Computed values

We ran r²SCAN on Ba<sub>3</sub>Nb<sub>2</sub>VO<sub>9</sub> (P6<sub>3</sub>mc) and found that its mean atomic volume is 14 Å³ per atom. We ran r²SCAN on Rh<sub>5</sub>AgSn<sub>2</sub> (C2/m) and found that its mean atomic volume is 16 Å³ per atom. We ran r²SCAN on BeAl<sub>2</sub>SiAs<sub>4</sub> (Pc) and found that its mean atomic volume is 21 Å³ per atom. When Pb<sub>2</sub>BeSi<sub>2</sub>O<sub>7</sub> (P-42<sub>1</sub>m) is calculated with r²SCAN, the mean atomic volume is 13 Å³ per atom. We ran r²SCAN on Sc<sub>2</sub>BeB<sub>2</sub>C (P-6m2) and found that its mean atomic volume is 10 Å³ per atom. We ran HSEsol on MgAl<sub>2</sub>Si<sub>2</sub>C<sub>4</sub> (P2<sub>1</sub>/c) and found that its mean atomic volume is 11 Å³ per atom. When Nb<sub>3</sub>MoCrSiB<sub>2</sub> (Fmm2) is calculated with r²SCAN, the mean atomic volume is 13 Å³ per atom. We ran r²SCAN on BaSrScGaSnO<sub>3</sub> (P4/nmm) and found that its mean atomic volume is 19 Å³ per atom. We ran GGA-PBEsol on Sn<sub>2</sub>WO<sub>5</sub> (C2/m) and found that its mean atomic volume is 16 Å³ per atom. We ran HSE06+D3 on Li<sub>2</sub>Ca<sub>5</sub>(CO<sub>3</sub>)<sub>6</sub>·2H<sub>2</sub>O (Pc) and found that its mean atomic volume is 11 Å³ per atom. When cubic perovskite BaFeO<sub>3</sub> is calculated with r2SCAN+U, the mean atomic volume is 12 Å³ per atom. When BaFeO3 (R3m) is measured, the volume is 13.08 Å³/atom (293 K, diffraction). When Mg<sub>3</sub>Pt (Pm-3m) is calculated with r²SCAN, the mean atomic volume is 18 Å³ per atom. As measured, Mg3Pt (P63/mmc) has a volume of 18.87 Å³/atom (diffraction).